| Crystal | Space group | Case | Theory | Remark | Result | experiment |
|---|---|---|---|---|---|---|
| MgY$_2$GeS$_6$ | P$\bar{6}$m2 | at a pressure of 8 GPa | r2SCAN meta-GGA | - | electronic density of states near the Fermi level (within about 0.2 eV) 0.255 states/eV per atom | - |
| VSe2 | - | sheet | GGA-PBEsol | - | electronic density of states near the Fermi level (within about 0.2 eV) 0.645 states/eV per atom; spin polarization ratio near the Fermi energy -14.77 %; highest spin moment of any atom 0.374 μ_B | - |
| NiPt | R$\bar{3}$m | - | GGA-PBEsol | - | electronic density of states near the Fermi level (within about 0.2 eV) 1.482 states/eV per atom; Fermi-surface average of v$_F$ 3.336 10⁵ m/s; spin polarization ratio near the Fermi energy -63.25 %; highest spin moment of any atom 0.758 μ_B; intraband plasma frequency ω$_p$ (isotropic average) 7.021 eV; basal-plane Drude plasma energy ħω_p 7.454 eV | Ni0.5Pt0.5 (alloy, Fm-3m): ordered moment 0.28 μB (for Ni, magnetic diffuse neutron scattering) |
| Li2Ag2Sn2Sb3As | Fmm2 | -1.6% biaxial strain in the (100) plane | GGA-PBE | doubtful | electronic density of states near the Fermi level (within about 0.2 eV) 0.161 states/eV per atom | - |
| Cu$_3$Au$_3$Sn$_2$ | P$\bar{6}$m2 | under biaxial strain of +1.6% in the (10$\bar{1}$0) plane | GGA-PBEsol | - | electronic density of states near the Fermi level (within about 0.2 eV) 0.271 states/eV per atom; ΔE vs. the undeformed cell 0.739 meV per atom; average in-plane stress (σ$_{xx}$ + σ$_{yy}$)/2 (tensile > 0) 0.353 GPa | - |
| Pd$_4$Se | P$\bar{4}$2$_1$c | +1% strain applied along the [001] axis | GGA-PBEsol | - | electronic density of states near the Fermi level (within about 0.2 eV) 0.458 states/eV per atom; ΔE vs. the undeformed cell 0.326 meV per atom; σ (uniaxial, tension positive) 0.780 GPa | - |
| RuFeNiAl | F$\bar{4}$3m | -1.6% strain applied along the [111] axis | GGA-PBE | - | electronic density of states near the Fermi level (within about 0.2 eV) 0.810 states/eV per atom; Fermi-surface average of v$_F$ 2.365 10⁵ m/s; spin polarization ratio near the Fermi energy -63.99 %; highest spin moment of any atom 2.909 μ_B; ΔE vs. the undeformed cell 3.327 meV per atom; σ (uniaxial, tension positive) -5.152 GPa | - |
| InScPI | P4mm | at a pressure of 1.5 GPa | r2SCAN meta-GGA | - | electronic density of states near the Fermi level (within about 0.2 eV) 0.079 states/eV per atom | - |
| SrAu$_5$ | P6/mmm | - | GGA-PBE | doubtful | electronic density of states near the Fermi level (within about 0.2 eV) 0.395 states/eV per atom | - |
| YH3 | Fm-3m | +1.2% biaxial strain in the (001) plane | AM05 | - | electronic density of states near the Fermi level (within about 0.2 eV) 0.088 states/eV per atom; ΔE vs. the undeformed cell -0.134 meV per atom; average in-plane stress (σ$_{xx}$ + σ$_{yy}$)/2 (tensile > 0) 0.241 GPa | - |
| ordered Zr$_{0.5}$Ti$_{0.5}$Si$_2$ | F222 | under biaxial strain of +1.6% in the (010) plane | GGA-PBE | - | electronic density of states near the Fermi level (within about 0.2 eV) 0.366 states/eV per atom; ΔE vs. the undeformed cell 9.510 meV per atom; average in-plane stress (σ$_{xx}$ + σ$_{yy}$)/2 (tensile > 0) 5.917 GPa | - |
| InGaNAs | P3m1 | - | PBE+SOC | - | electronic density of states near the Fermi level (within about 0.2 eV) 0.329 states/eV per atom; Fermi-surface average of v$_F$ 4.368 10⁵ m/s | - |
| CoCuIn | P3m1 | under biaxial strain of +1% in the (0001) plane | RPBE | - | electronic density of states near the Fermi level (within about 0.2 eV) 0.744 states/eV per atom | - |
| Ta$_2$VP$_3$ | P$\bar{6}$ | - | GGA-PBE | - | electronic density of states near the Fermi level (within about 0.2 eV) 0.486 states/eV per atom | - |
| NdAuAl | P63/mmc | - | GGA-PBE | - | electronic density of states near the Fermi level (within about 0.2 eV) 2.598 states/eV per atom; spin polarization ratio near the Fermi energy 76.22 %; highest spin moment of any atom 3.519 μ_B | - |
| CdCu | Amm2 | - | GGA-PBEsol | - | electronic density of states near the Fermi level (within about 0.2 eV) 0.321 states/eV per atom; Fermi-surface average of v$_F$ 12.21 10⁵ m/s | - |
| MoReS$_3$Se | P3m1 | under biaxial strain of +0.5% in the (0001) plane | r²SCAN+SOC | - | electronic density of states near the Fermi level (within about 0.2 eV) 0.423 states/eV per atom | - |
| rock-salt CdTe | Fm$\bar{3}$m | - | RPBE | - | electronic density of states near the Fermi level (within about 0.2 eV) 0.422 states/eV per atom; Fermi-surface average of v$_F$ 5.205 10⁵ m/s | - |
| YAlAs$_2$ | P4/mmm | - | WC | doubtful | electronic density of states near the Fermi level (within about 0.2 eV) 0.261 states/eV per atom | - |
| Heusler MnNi$_2$Ge | Fm$\bar{3}$m | uniaxial [001] strain of +3%, laterally clamped | GGA-PBEsol | - | electronic density of states near the Fermi level (within about 0.2 eV) 0.665 states/eV per atom; Fermi-surface average of v$_F$ 4.027 10⁵ m/s; spin polarization ratio near the Fermi energy -24.32 %; highest spin moment of any atom 3.317 μ_B; ΔE vs. the undeformed cell 4.995 meV per atom; σ (uniaxial, tension positive) 5.055 GPa | - |
| nickeline (NiAs) | P6$_3$/mmc | at a pressure of 5 GPa | GGA-PBEsol | - | electronic density of states near the Fermi level (within about 0.2 eV) 0.554 states/eV per atom; Fermi-surface average of v$_F$ 5.419 10⁵ m/s | - |
| Fe3Co | Imm2 | - | revTPSS | doubtful | electronic density of states near the Fermi level (within about 0.2 eV) 1.396 states/eV per atom; Fermi-surface average of v$_F$ 2.724 10⁵ m/s | - |
| MoFeNi2 | P4/mmm | - | r2SCAN meta-GGA | - | electronic density of states near the Fermi level (within about 0.2 eV) 0.708 states/eV per atom; highest spin moment of any atom 3.207 μ_B | - |
| ThCr2Si2-type BaFe$_2$As$_2$ | - | - | GGA-PBE | doubtful | electronic density of states near the Fermi level (within about 0.2 eV) 0.680 states/eV per atom | - |